Compound & Space group & Functional & Result & lab value \\
\hline
GaAsO$_{4}$ & P2$_{1}$/c & Boltzmann equation in r²SCAN & off-diagonal share of the lattice thermal conductivity at 300 K from r2SCAN Boltzmann transport 1.85 %; ratio of κ$_{L}$ in the most conductive direction to that in the least conductive at 300 K (Boltzmann transport, r²SCAN) 1.48; lowest directional κ$_{L}$ at 300 K (r2SCAN) 19.9 W/(m K); mean ratio of phonon line width to phonon frequency at 300 K (DFT-BTE, r2SCAN) 1.09 %; average κ$_{L}$ at 300 K (BTE, r2SCAN) 23.09 W/(m K) & - \\
AgCdInS3 & Cm & Boltzmann equation in r²SCAN+rVV10 & off-diagonal share of the lattice thermal conductivity at 300 K from r2SCAN Boltzmann transport 9.14 %; ratio of κ$_{L}$ in the most conductive direction to that in the least conductive at 300 K (Boltzmann transport, r²SCAN) 1.75; lattice thermal conductivity along the least conductive direction at 300 K (BTE, r2SCAN) 0.86 W/(m K); mean ratio of phonon line width to phonon frequency at 300 K (DFT-BTE, r2SCAN) 3.66 %; average κ$_{L}$ at 300 K (BTE, r2SCAN) 1.10 W/(m K) & - \\
SmScO3 & Pnma & Boltzmann equation in r²SCAN & off-diagonal share of the lattice thermal conductivity at 300 K from r2SCAN Boltzmann transport 9.57 %; ratio of κ$_{L}$ in the most conductive direction to that in the least conductive at 300 K (Boltzmann transport, r²SCAN) 1.20; lattice thermal conductivity along the least conductive direction at 300 K (BTE, r2SCAN) 4.12 W/(m K); mean ratio of phonon line width to phonon frequency at 300 K (DFT-BTE, r2SCAN) 2.64 %; r2SCAN direction-averaged lattice thermal conductivity κ$_{L}$ at 300 K 4.53 W/(m K) & - \\
Sc$_{2}$TeO$_{6}$ & P321 & Boltzmann equation in r²SCAN & off-diagonal share of the lattice thermal conductivity at 300 K from r2SCAN Boltzmann transport 7.41 %; ratio of κ$_{L}$ in the most conductive direction to that in the least conductive at 300 K (Boltzmann transport, r²SCAN) 1.14; lattice thermal conductivity along the least conductive direction at 300 K (BTE, r2SCAN) 6.90 W/(m K); average frequency-normalised phonon broadening at 300 K at the r2SCAN level 1.3 %; average κ$_{L}$ at 300 K (BTE, r2SCAN) 7.22 W/(m K) & - \\
Cu2ZnSiTe2Se2 & C2 & Boltzmann equation in r²SCAN & off-diagonal share of the lattice thermal conductivity at 300 K from r2SCAN Boltzmann transport 1.44 %; ratio of κ$_{L}$ in the most conductive direction to that in the least conductive at 300 K (Boltzmann transport, r²SCAN) 1.17; lattice thermal conductivity along the least conductive direction at 300 K (BTE, r2SCAN) 5.21 W/(m K); mean ratio of phonon line width to phonon frequency at 300 K (DFT-BTE, r2SCAN) 1.67 %; r2SCAN direction-averaged lattice thermal conductivity κ$_{L}$ at 300 K 5.75 W/(m K) & - \\
Zn$_{2}$Ge$_{2}$AsP$_{3}$ & C2 & Boltzmann equation in r²SCAN & off-diagonal share of the lattice thermal conductivity at 300 K from r2SCAN Boltzmann transport 0.31 %; ratio of κ$_{L}$ in the most conductive direction to that in the least conductive at 300 K (Boltzmann transport, r²SCAN) 1.19; lattice thermal conductivity along the least conductive direction at 300 K (BTE, r2SCAN) 25.81 W/(m K); average frequency-normalised phonon broadening at 300 K at the r2SCAN level 0.7 %; average κ$_{L}$ at 300 K (BTE, r2SCAN) 28.02 W/(m K) & - \\
Ca2HfO4 & Pbam & Boltzmann equation in r²SCAN & off-diagonal share of the lattice thermal conductivity at 300 K from r2SCAN Boltzmann transport 4.24 %; ratio of κ$_{L}$ in the most conductive direction to that in the least conductive at 300 K (Boltzmann transport, r²SCAN) 2.43; lattice thermal conductivity along the least conductive direction at 300 K (BTE, r2SCAN) 6.10 W/(m K); mean ratio of phonon line width to phonon frequency at 300 K (DFT-BTE, r2SCAN) 1.88 %; r2SCAN direction-averaged lattice thermal conductivity κ$_{L}$ at 300 K 9.2 W/(m K) & - \\
ZnSiAsP & I2$_{1}$2$_{1}$2$_{1}$ & Boltzmann equation in r²SCAN & off-diagonal share of the lattice thermal conductivity at 300 K from r2SCAN Boltzmann transport 0.41 %; ratio of κ$_{L}$ in the most conductive direction to that in the least conductive at 300 K (Boltzmann transport, r²SCAN) 1.08; lattice thermal conductivity along the least conductive direction at 300 K (BTE, r2SCAN) 19.06 W/(m K); average frequency-normalised phonon broadening at 300 K at the r2SCAN level 0.7 %; average κ$_{L}$ at 300 K (BTE, r2SCAN) 19.93 W/(m K) & - \\
2H-SnS$_{2}$ & - & Boltzmann equation in r²SCAN+rVV10 & off-diagonal share of the lattice thermal conductivity at 300 K from r2SCAN Boltzmann transport 0.75 %; ratio of the largest to the smallest principal lattice thermal conductivity at 300 K in r2SCAN with van der Waals interactions 6.92; lattice thermal conductivity along the least conductive direction at 300 K (BTE, r2SCAN) 2.34 W/(m K); mean phonon Γ/ω (r2SCAN+vdW, 300 K) 1.9 %; average κ$_{L}$ at 300 K (BTE, r2SCAN) 11.57 W/(m K) & SnS2 (P-3m1): thermal conductivity = 3.45 W/(m K) (nanostructure, 16 nm, in the basal plane, 295 K, microfabricated thermoelectric measurement platform) \\
ordered Hg$_{0.5}$Zn$_{0.5}$S & R3m & Boltzmann equation in r²SCAN+rVV10 & off-diagonal share of the lattice thermal conductivity at 300 K from r2SCAN Boltzmann transport 7.40 %; ratio of κ$_{L}$ in the most conductive direction to that in the least conductive at 300 K (Boltzmann transport, r²SCAN) 2.07; lattice thermal conductivity along the least conductive direction at 300 K (BTE, r2SCAN) 0.88 W/(m K); mean ratio of phonon line width to phonon frequency at 300 K (DFT-BTE, r2SCAN) 5.52 %; average κ$_{lat}$ (r2SCAN+vdW, 300 K) 1.51 W/(m K) & - \\
GaAlN2 & P3m1 & Boltzmann equation in r²SCAN & off-diagonal share of the lattice thermal conductivity at 300 K from r2SCAN Boltzmann transport 0.00 %; maximum-to-minimum directional phonon thermal conductivity ratio at 300 K from the r²SCAN functional 1.6; lowest directional κ$_{L}$ at 300 K (r2SCAN) 133.08 W/(m K); average frequency-normalised phonon broadening at 300 K at the r2SCAN level 0.3 %; average κ$_{L}$ at 300 K (BTE, r2SCAN) 186.59 W/(m K) & - \\
AcOCl & P4/nmm & Boltzmann equation in r²SCAN & off-diagonal share of the lattice thermal conductivity at 300 K from r2SCAN Boltzmann transport 2.12 %; ratio of κ$_{L}$ in the most conductive direction to that in the least conductive at 300 K (Boltzmann transport, r²SCAN) 3.24; lattice thermal conductivity along the least conductive direction at 300 K (BTE, r2SCAN) 2.20 W/(m K); average frequency-normalised phonon broadening at 300 K at the r2SCAN level 1.5 %; r2SCAN direction-averaged lattice thermal conductivity κ$_{L}$ at 300 K 5.5 W/(m K) & - \\
pyrite-type MgSe$_{2}$ & - & Boltzmann equation in r²SCAN+rVV10 & off-diagonal share of the lattice thermal conductivity at 300 K from r2SCAN Boltzmann transport 2.00 %; ratio of κ$_{L}$ in the most conductive direction to that in the least conductive at 300 K (Boltzmann transport, r²SCAN) 1.00; lattice thermal conductivity along the least conductive direction at 300 K (BTE, r2SCAN) 7.39 W/(m K); mean ratio of phonon line width to phonon frequency at 300 K (DFT-BTE, r2SCAN) 1.10 %; average κ$_{lat}$ (r2SCAN+vdW, 300 K) 7.4 W/(m K) & - \\
Ag2CdSiTe3S & Cm & Boltzmann equation in r²SCAN & off-diagonal share of the lattice thermal conductivity at 300 K from r2SCAN Boltzmann transport 13.20 %; maximum-to-minimum directional phonon thermal conductivity ratio at 300 K from the r²SCAN functional 1.23; lowest directional κ$_{L}$ at 300 K (r2SCAN) 0.66 W/(m K); average frequency-normalised phonon broadening at 300 K at the r2SCAN level 5.8 %; average κ$_{L}$ at 300 K (BTE, r2SCAN) 0.74 W/(m K) & - \\
SnTi$_{3}$Ca$_{4}$Si$_{4}$O$_{20}$ & P-1 & Boltzmann equation in r²SCAN & off-diagonal share of the lattice thermal conductivity at 300 K from r2SCAN Boltzmann transport 35.98 %; ratio of κ$_{L}$ in the most conductive direction to that in the least conductive at 300 K (Boltzmann transport, r²SCAN) 1.37; lattice thermal conductivity along the least conductive direction at 300 K (BTE, r2SCAN) 1.94 W/(m K); mean ratio of phonon line width to phonon frequency at 300 K (DFT-BTE, r2SCAN) 4.16 %; r2SCAN direction-averaged lattice thermal conductivity κ$_{L}$ at 300 K 2.35 W/(m K) & - \\
In$_{3}$CdAsTe$_{4}$ & P1 & Boltzmann equation in r²SCAN & off-diagonal share of the lattice thermal conductivity at 300 K from r2SCAN Boltzmann transport 1.63 %; ratio of κ$_{L}$ in the most conductive direction to that in the least conductive at 300 K (Boltzmann transport, r²SCAN) 1.15; lattice thermal conductivity along the least conductive direction at 300 K (BTE, r2SCAN) 2.92 W/(m K); mean ratio of phonon line width to phonon frequency at 300 K (DFT-BTE, r2SCAN) 1.34 %; r2SCAN direction-averaged lattice thermal conductivity κ$_{L}$ at 300 K 3.1 W/(m K) & - \\
CaSn2O3 & Pnma & Boltzmann equation in r²SCAN+rVV10 & off-diagonal share of the lattice thermal conductivity at 300 K from r2SCAN Boltzmann transport 3.19 %; ratio of κ$_{L}$ in the most conductive direction to that in the least conductive at 300 K (Boltzmann transport, r²SCAN) 4.17; lattice thermal conductivity along the least conductive direction at 300 K (BTE, r2SCAN) 2.44 W/(m K); mean ratio of phonon line width to phonon frequency at 300 K (DFT-BTE, r2SCAN) 2.18 %; average κ$_{lat}$ (r2SCAN+vdW, 300 K) 5.97 W/(m K) & - \\
LuBiTe3 & R3m & Boltzmann equation in r²SCAN+rVV10 & off-diagonal share of the lattice thermal conductivity at 300 K from r2SCAN Boltzmann transport 2.20 %; ratio of κ$_{L}$ in the most conductive direction to that in the least conductive at 300 K (Boltzmann transport, r²SCAN) 3.18; smallest principal value of the lattice thermal conductivity tensor at 300 K from r²SCAN with van der Waals interactions 0.899 W/(m K); mean phonon Γ/ω (r2SCAN+vdW, 300 K) 1.5 %; average κ$_{L}$ at 300 K (BTE, r2SCAN) 2.21 W/(m K) & - \\
Ho$_{2}$O$_{2}$S & P-3m1 & Boltzmann equation in r²SCAN+rVV10 & off-diagonal share of the lattice thermal conductivity at 300 K from r2SCAN Boltzmann transport 0.44 %; ratio of κ$_{L}$ in the most conductive direction to that in the least conductive at 300 K (Boltzmann transport, r²SCAN) 1.49; lattice thermal conductivity along the least conductive direction at 300 K (BTE, r2SCAN) 13.43 W/(m K); mean ratio of phonon line width to phonon frequency at 300 K (DFT-BTE, r2SCAN) 0.97 %; average κ$_{lat}$ (r2SCAN+vdW, 300 K) 17.85 W/(m K) & - \\
Hf$_{2}$CN$_{4}$ & P-3m1 & Boltzmann equation in r²SCAN & off-diagonal share of the lattice thermal conductivity at 300 K from r2SCAN Boltzmann transport 5.78 %; ratio of κ$_{L}$ in the most conductive direction to that in the least conductive at 300 K (Boltzmann transport, r²SCAN) 1.18; lattice thermal conductivity along the least conductive direction at 300 K (BTE, r2SCAN) 3.21 W/(m K); mean ratio of phonon line width to phonon frequency at 300 K (DFT-BTE, r2SCAN) 3.70 %; r2SCAN direction-averaged lattice thermal conductivity κ$_{L}$ at 300 K 3.59 W/(m K) & - \\
YNa$_{3}$Si$_{6}$O$_{15}$ & C2/m & Boltzmann equation in r²SCAN & off-diagonal share of the lattice thermal conductivity at 300 K from r2SCAN Boltzmann transport 23.70 %; mean ratio of phonon line width to phonon frequency at 300 K (DFT-BTE, r2SCAN) 2.82 % & - \\
distorted infinite-layer FeCaO$_{2}$ & - & Boltzmann equation in r²SCAN & off-diagonal share of the lattice thermal conductivity at 300 K from r2SCAN Boltzmann transport 7.30 %; mean ratio of phonon line width to phonon frequency at 300 K (DFT-BTE, r2SCAN) 3.05 % & - \\
AlN & - & Boltzmann equation in r²SCAN & off-diagonal share of the lattice thermal conductivity at 300 K from r2SCAN Boltzmann transport 0.03 %; ratio of κ$_{L}$ in the most conductive direction to that in the least conductive at 300 K (Boltzmann transport, r²SCAN) 1.12; lattice thermal conductivity along the least conductive direction at 300 K (BTE, r2SCAN) 311.57 W/(m K); mean ratio of phonon line width to phonon frequency at 300 K (DFT-BTE, r2SCAN) 0.19 %; r2SCAN direction-averaged lattice thermal conductivity κ$_{L}$ at 300 K 336.94 W/(m K) & thermal conductivity = 180 W/(m K) (wurtzite, ceramic) \\
CdCu$_{2}$SiSe$_{4}$ & Pmn2$_{1}$ & Boltzmann equation in r²SCAN+rVV10 & off-diagonal share of the lattice thermal conductivity at 300 K from r2SCAN Boltzmann transport 4.30 %; ratio of κ$_{L}$ in the most conductive direction to that in the least conductive at 300 K (Boltzmann transport, r²SCAN) 1.47; lattice thermal conductivity along the least conductive direction at 300 K (BTE, r2SCAN) 2.16 W/(m K); mean ratio of phonon line width to phonon frequency at 300 K (DFT-BTE, r2SCAN) 3.16 %; average κ$_{L}$ at 300 K (BTE, r2SCAN) 2.78 W/(m K) & - \\